First-principles data

r2SCAN meta-GGA run on Ag2Au7Zn2 (P-1) finished: mean atomic volume = 17.3 Å³ per atom
r2SCAN meta-GGA run on Pt7Sb4Sm3 (No. 12) finished: mean atomic volume = 20.6 Å³ per atom; vs expt.: volume 20.12 Å³/atom (diffraction)
r2SCAN meta-GGA run on Ag3Ga8 (Pm-3m) finished: mean atomic volume = 19.1 Å³ per atom
r2SCAN meta-GGA run on B4TaTi (No. 71) finished: mean atomic volume = 8.8 Å³ per atom
r2SCAN+rVV10 run on La2CoSb4 (P-4m2) finished: mean atomic volume = 27.6 Å³ per atom
r2SCAN meta-GGA run on Fe4Sb3 (No. 12) finished: mean atomic volume = 17.8 Å³ per atom
r2SCAN meta-GGA run on AlCa2Ni6Si (No. 148) finished: mean atomic volume = 15.7 Å³ per atom
r2SCAN meta-GGA run on Ga2Ge2Sr (No. 62) finished: mean atomic volume = 22.9 Å³ per atom
r2SCAN meta-GGA run on CaIrO6Sr2 (No. 87) finished: mean atomic volume = 13.7 Å³ per atom
r2SCAN+rVV10 run on C13H13F3N2O2 (No. 2) finished: mean atomic volume = 9.2 Å³ per atom
r2SCAN meta-GGA run on Ag3ZnCr8Se16 (R3m) finished: mean atomic volume = 21.5 Å³ per atom
r2SCAN+U run on Ba2CuO6Os (No. 139) finished: mean atomic volume = 13.3 Å³ per atom
r2SCAN+U run on NpO6Rb2Zr (No. 225) finished: mean atomic volume = 14.9 Å³ per atom
r2SCAN meta-GGA run on Mg2Sc3 (No. 123) finished: mean atomic volume = 23.7 Å³ per atom
r2SCAN meta-GGA run on OTi6 (No. 163) finished: mean atomic volume = 15.2 Å³ per atom; vs expt.: volume 15.49 Å³/atom (diffraction)
r2SCAN+rVV10 run on Cl2Rh2STe (No. 8) finished: mean atomic volume = 21.5 Å³ per atom
r2SCAN+U run on O9Pb2V3 (No. 9) finished: mean atomic volume = 13.7 Å³ per atom; vs expt.: O9Pb2V3 (P1): volume 13.55 Å³/atom (293 K, diffraction)
r2SCAN meta-GGA run on As4Ca2NbNi3 (No. 115) finished: mean atomic volume = 17.2 Å³ per atom
r2SCAN meta-GGA run on V5Mo (P-3m1) finished: mean atomic volume = 13.8 Å³ per atom
r2SCAN+rVV10 run on C24H34Cl4N2O4Ti (No. 2) finished: mean atomic volume = 9.7 Å³ per atom
r2SCAN meta-GGA run on Rb3MnH5 (I4/mcm) finished: mean atomic volume = 20.9 Å³ per atom
r2SCAN meta-GGA run on Co2Ge2MgY (No. 164) finished: mean atomic volume = 16.2 Å³ per atom
r2SCAN meta-GGA run on CuF4Sr (No. 88) finished: mean atomic volume = 14.3 Å³ per atom; vs expt.: CuF4Sr (I4/mcm): volume 14.16 Å³/atom (diffraction)
r2SCAN meta-GGA run on Ba8Sn2Zn (No. 12) finished: mean atomic volume = 46.0 Å³ per atom